Calculated properties

Compound & Symmetry & System & Functional & Remark & Result & experiment \\
\hline
In5GaP6 & P31m, trigonal & - & GGA-PBE & - & elastic constant C13 31.04 GPa; elastic constant C33 126.5 GPa; elastic constant C44 27.82 GPa & - \\
ZrSi2O6 & C2, monoclinic & - & GLLB-SC & - & mean electron effective mass 0.64 electron masses & - \\
TaNb2N3 & Immm, orthorhombic & - & optB88-vdW & - & volume 10.8 Å³ per atom & - \\
ordered Ge0.5Sn0.5S2 & I-4, tetragonal & - & DFT-LDA & doubtful: it relaxed to a cell whose proportions differ from the given one's by over 8% & hole mass (harmonic mean over directions) 0.466 m_e & - \\
hexagonal-diamond Ge & - & - & GGA-PBE & doubtful & shear modulus (Hill average) 42.55 GPa; Young's modulus (Hill average) 103.2 GPa; Poisson's ratio (Hill average) 0.213; Vickers hardness (empirical estimate) 6.425 GPa; longitudinal speed of sound in a polycrystal 4.812 km/s; transverse speed of sound in a polycrystal 2.907 km/s & Ge (Fd-3m): shear modulus 54.8 GPa, Young's modulus 130 GPa, Poisson's ratio 0.28, microindentation hardness 7.644 GPa, longitudinal speed of sound 5.41 km/s, transverse speed of sound 3.1 km/s (293 K) \\
ZrPd2NiGe4 & Pm & - & GGA-PBE & - & density of states within about 0.2 eV of the Fermi level 0.500 states/eV per atom & - \\
V2Se5 & I4/mmm, tetragonal & at 3 gigapascals & LAK & - & density of states within about 0.2 eV of the Fermi level 0.637 states/eV per atom & - \\
MgGeN2 & R3m, rhombohedral & -1% equibiaxial strain in (0001) & LAK & - & computed smallest direct gap 0.933 eV & MgGeN2 (Pna21): band gap 4.28 eV (film, optical transmittance) \\
ordered CdSn0.5Ge0.5O3 & R3, rhombohedral & at the lattice parameters of Zn2SnGeO6 & GGA-PBE & - & static dielectric constant 20.6 & - \\
BaCrSb2 & I4/mmm, tetragonal & - & GGA-PBE & not the ground state & volume 31.2 Å³ per atom & - \\
spinel MgCo2O4 & - & starting from the Fd-3m phase & MACE-MPA-0 (machine-learned potential) & - & elastic Debye temperature 550.8 K & - \\
half-Heusler HfPtGe & F-43m & - & HSEsol & - & computed smallest direct gap 1.821 eV & - \\
AlSb & - & -4.5% equibiaxial strain in (001) & B3PW91 & - & computed smallest direct gap 2.987 eV & unstrained AlSb (F-43m): smallest direct gap 2.3 eV \\
AgInCl4 & C2/m, monoclinic & +1.5% equibiaxial strain in (100) & PET-OMAD-S+D3(BJ) (machine-learned potential) & - & lowest optical phonon at the zone centre (negative if imaginary) 34.88 cm⁻¹ & - \\
NiCoPt2 & Cmmm & +2% biaxial strain in the (010) plane, other dimensions held & vdW-DF-cx & - & density of states within about 0.2 eV of the Fermi level 1.341 states/eV per atom; mean Fermi velocity 2.831 10⁵ m/s; spin polarisation near the Fermi level -62.44 %; largest spin moment on one atom 1.865 μB & - \\
InGaNAs & P3m1, trigonal & - & r2SCAN meta-GGA & - & lattice constant a 3.687 Å; lattice constant c 6.474 Å; density 5.960 g/cm³; mean distance to the nearest neighbour 2.244 Å & - \\
ordered PtGe0.5Si0.5 & Pmc2_1, orthorhombic & uniaxially strained by -1.5% along [010] & DFT-LDA & - & computed band gap 0.00 eV & - \\
Ca2GaSi & Amm2, orthorhombic & - & rev-vdW-DF2 & - & formation energy -0.54 eV per atom & - \\
1T-VS2 & - & - & rVV10 & - & volume 17.7 Å³ per atom & - \\
B2 AlCo & Pm-3m, cubic & - & GGA-PBEsol & - & density of states within about 0.2 eV of the Fermi level 0.420 states/eV per atom & - \\
antifluorite Li2Te & - & - & vdW-DF-C09 & - & volume 23.1 Å³ per atom & volume 22.93 Å³/atom (diffraction) \\
ordered In0.25Ga0.75N & P3m1, trigonal & uniaxially strained by -3% along [0001] & mBJ & - & hole mass (harmonic mean over directions) 0.726 m_e & - \\
NbRu & R-3m & - & r2SCAN meta-GGA & - & density of states within about 0.2 eV of the Fermi level 1.175 states/eV per atom; mean Fermi velocity 4.455 10⁵ m/s & - \\
LiSbO2 & R-3m, rhombohedral & - & GGA-PBE & - & lowest optical phonon at the zone centre (negative if imaginary) -206.5 cm⁻¹ & - \\
PtNi3Si4 & Pm, monoclinic & +1.5% biaxial strain in (001), no Poisson relaxation & GGA-PBE & - & density of states within about 0.2 eV of the Fermi level 0.290 states/eV per atom; energy relative to the unstrained cell 6.980 meV/atom; mean in-plane stress, positive in tension 5.471 GPa & - \\
GaAl2P2As & Cm, monoclinic & - & GFN1-xTB (tight binding) & - & bulk modulus 68 GPa & - \\
Ba3CdF8 & Pm, monoclinic & uniaxially strained by +2.4% along [100] & HSE06@PBE & - & computed band gap 6.91 eV & - \\
SnGeSe4 & P-3m1 & - & PBE+D3 & - & formation energy -0.22 eV per atom & - \\
V2NbN3 & P-6 & - & PET-OMAD-S (machine-learned potential) & - & volume 9.9 Å³ per atom & - \\
Ir2Se3 & Pbcn, orthorhombic & -1.5% equibiaxial strain in (001) & PBE0@PBE & - & computed band gap 1.72 eV & - \\
LaRu4P12 & Im-3, cubic & [001] axis strained by +1%, remaining dimensions unchanged & r2SCAN meta-GGA & - & density of states within about 0.4 eV of the Fermi level 0.216 states/eV per atom; energy relative to the unstrained cell 1.506 meV/atom; uniaxial stress, positive in tension 3.062 GPa & - \\
HfNiGe & P4/nmm, tetragonal & at the lattice parameters of PdNiGe & GGA-PBE & - & mean distance to the nearest neighbour 2.464 Å; mean distance from the Hf site to its 13 nearest neighbours 2.893 Å & - \\